Ga3P2As [#8] (Cm-type ordering) was studied in DFT-PBE, where its energy relative to the Imm2 ordering equals 1.850 meV per atom.
A free-standing 2D crystal of Mo2SSe3 was studied in DFT-PBEsol, where its computed VBM–CBM gap equals 1.60 eV.
WAlGaO6 [#113] was studied in SCAN, where its effective mass of electrons equals 0.79 m₀.
Within PET-OMat-S (machine-learned potential), Co2Rh [P-3m1] is found to have a frequency of the lowest Γ-point optical mode (negative values denote imaginary frequencies) of 108.8 1/cm.
chalcopyrite InCuSe2 [#122] (under uniaxial strain of +2.25% in the [110] direction) was studied in DFT-PBE, where its strain energy equals 2.256 meV per atom and its applied uniaxial stress (σ > 0 for tension) equals 1.303 GPa.
Within PBE0@PBE, LiF2H [#166] ((0001) in-plane biaxial strain of -1%) is found to have a computed VBM–CBM gap of 11.19 eV.
AlGaIn2O6 [#8] ((001) in-plane biaxial strain of -2%) was studied in DFT-PBEsol, where its volume per atom equals 11.4 Å3/atom.
Within DFT-PBEsol, rock salt NiO (remark: not the ground state) is found to have a volume per atom of 8.7 Å3/atom. In experiments on NiO (Fm-3m), the volume is 9.11 Å³/atom (diffraction).
α′-InAg3 was studied in PET-MAD-S 1.6 (machine-learned potential), where its volume per atom equals 18.4 Å3/atom. When it is measured, the volume is 17.79 Å³/atom (diffraction).
Within PBE+D3(BJ), ReSnS3Se [#156] ((0001) in-plane biaxial strain of +1.5%) is found to have a strain perpendicular to the (0001) plane of -1.000 %.
Within PET-OMat-S (machine-learned potential), In2GeGa2Te5 [#160] (biaxially strained by -1.5% in the (0001) plane, cell otherwise fixed) is found to have a strain energy of 3.888 meV per atom and an avg. in-plane stress (+ = tension) of -1.461 GPa.
AgCuAl3 [P2/m] (+1% uniaxial strain along [100], other dimensions held) was studied in DFT (LDA), where its density of states N(E) averaged over approximately EF ± 0.2 eV equals 0.274 states/eV per atom.